tetradymite-type Bi2Se2Te, 2D form, 2L; PBE0@PBE; calculated smallest direct gap: 1.711 eV; vs measured: bulk Bi2Se2Te (alloy, R-3m): band gap 0.25 eV (ARPES at 10-80 K)
zircon-type BNbO4, (110) slab, 4.4 Å slab; PBEsol; calculated smallest direct gap: 2.452 eV
CuInSe2 (space group P3m1), (11-20) surface, 8.1 Å film; PBE; calculated smallest direct gap: 0.717 eV; vs measured: bulk CuInSe2 (chalcopyrite, I-42d): band gap 1.02 eV (300 K)
GaP (space group R-3m); PBE; calculated smallest direct gap: 1.148 eV; vs measured: GaP (phase not stated): smallest direct gap 2.76 eV (first direct optical transition)
monoclinic ordered Ge0.5Si0.5O2 (space group P21, #4), (001) slab, 14.1 Å slab; PBEsol+D3; calculated smallest direct gap: 3.002 eV
cuprite Cu2O, (111) slab, 4.9 Å slab; HSEsol; calculated smallest direct gap: 2.063 eV; vs measured: bulk Cu2O (Pn-3m): band gap 2.1 eV (298 K)
monoclinic InAlS3 (space group Cm, #8), 2D form, 2L; revPBE+D3(BJ); calculated smallest direct gap: 1.829 eV
Ge2Sb4SeTe7 (space group Cm); HSE06 (remark: doubtful: the step to a band edge, which was taken from another method's bands, may not hold here); calculated smallest direct gap: 0.423 eV
orthorhombic ordered In0.5Ga0.5N (space group Pmc21, #26); HSE06@PBE; calculated smallest direct gap: 1.376 eV; vs measured: In0.5Ga0.5N (alloy, wurtzite, P63mc): band gap 1.75 eV (film, 295 K, optical absorption)
monoclinic Ge5SSe2Te2 (space group Cm, #8), (010) slab, 8.0 Å slab; HSEsol; calculated smallest direct gap: 1.203 eV
trigonal SnSi5 (space group P3m1, #156), (11-20) slab, H-capped slab of thickness 6.0 Å; PBE; calculated smallest direct gap: 1.484 eV
GaAl2P3 (space group Imm2), (010) surface, 11.6 Å film; PW91; calculated smallest direct gap: 1.803 eV